1. Ga5N4Sb (No. 119): r2SCAN meta-GGA (remark: doubtful) DOS within ~0.2 eV of EF 0.183 states/eV per atom
2. NaPt2S3 (R-3m), on the lattice of NaPt2Se3: evGW0@r2SCAN calculated E_gap 2.08 eV
3. Hf2Mo2C3N (Pmmm): HSE06 hybrid DFT DOS within ~0.2 eV of EF 0.203 states/eV per atom
4. TaGe2 (P6222), at 20 GPa: HSE06 hybrid DFT DOS within ~0.2 eV of EF 0.294 states/eV per atom
5. MoVC2 (No. 194): DFT (PBEsol) room-temperature resistivity 40.9 μΩ cm
6. Cu2ZnI4 (No. 121), ε_[100] = -1%, uniaxial: GW (G0W0@r2SCAN) calculated minimum vertical band gap 2.862 eV [experiment: Cu2ZnI4 (I-42m): band gap = 3.1 eV (film, optical absorption)]
7. Ga4P2AsSb (P-4m2), on the lattice of In4P2AsSb: HSE06 hybrid DFT calculated E_gap 0.00 eV
8. C5N4 (No. 161), at 1 GPa: LC-ωPBE calculated minimum vertical band gap 13.40 eV